Calculated properties

compound; symmetry; experiment; method; result
CaCl2; Cmmm, no. 65; CaCl2 (Pnnm): volume 28.09 Å³/atom (diffraction); HSE06; V/N 30.1 Å3/atom
HfO2; Pmn21; HfO2 (phase not stated): formation enthalpy -1113.7 kJ/mol; LDA; ΔHf -3.83 eV/atom
Na3SbS3; R3m, no. 160; -; r2SCAN; "hole effective mass in the heaviest direction 3.45 m_0; splitting between the top two valence bands at the VBM 0.64 eV; minimum energy separation to the next conduction band for states near the CBM 0.36 eV; minimum energy spacing between the highest and second-highest valence bands near the band edge 0.31 eV; absolute CBM offset between spin channels 0.00 eV; energy separation between the VBM and the opposite-spin valence band edge 0.00 eV"
Rb2Na5CaH4; P4/mmm, no. 123; -; r2SCAN; net magnetic moment μ 0.00 μB per atom
Rb2CaSiO4; Pmn2_1, no. 31; -; PBEsol; V/N 17.2 Å3/atom
Zn4P2Se; R-3m, no. 166; -; r²SCANh; ρ 4.67 g/cm³
TiBeC; P6_3/mmc, no. 194; -; phonons alone in r²SCAN, at 300 K; electron MFP at 300 K from r²SCAN 23.0 nm
Na2SiO3; Cmc2_1, no. 36; -; DD-r²SCANH; DD-r2SCANH minimum direct gap minus fundamental gap 0.31 eV
Sr3O2(CN2); P-3m1, no. 164; -; r2SCAN; computed smallest valence-to-conduction band separation at the same k-point 3.90 eV
SiS2; P4_2/nmc, no. 137; -; r²SCAN+rVV10; "splitting between the top two valence bands at the VBM 0.06 eV; minimum energy separation to the next conduction band for states near the CBM 0.06 eV; minimum energy spacing between the highest and second-highest valence bands near the band edge 0.00 eV"
NbPtSi; Pnma, no. 62; -; r2SCAN; ΔHf -0.86 eV/atom
SrHf2S4; P2/m; -; r2SCAN; "mean interband contribution to Im ε between 800 and 2500 nm 2.1; average 700–1350 nm optical absorption per particle volume for a small spherical nanoparticle in water 24.5 μm² per μm³; average 400–700 nm optical absorption per particle volume for a small spherical nanoparticle in water 9.0 μm² per μm³"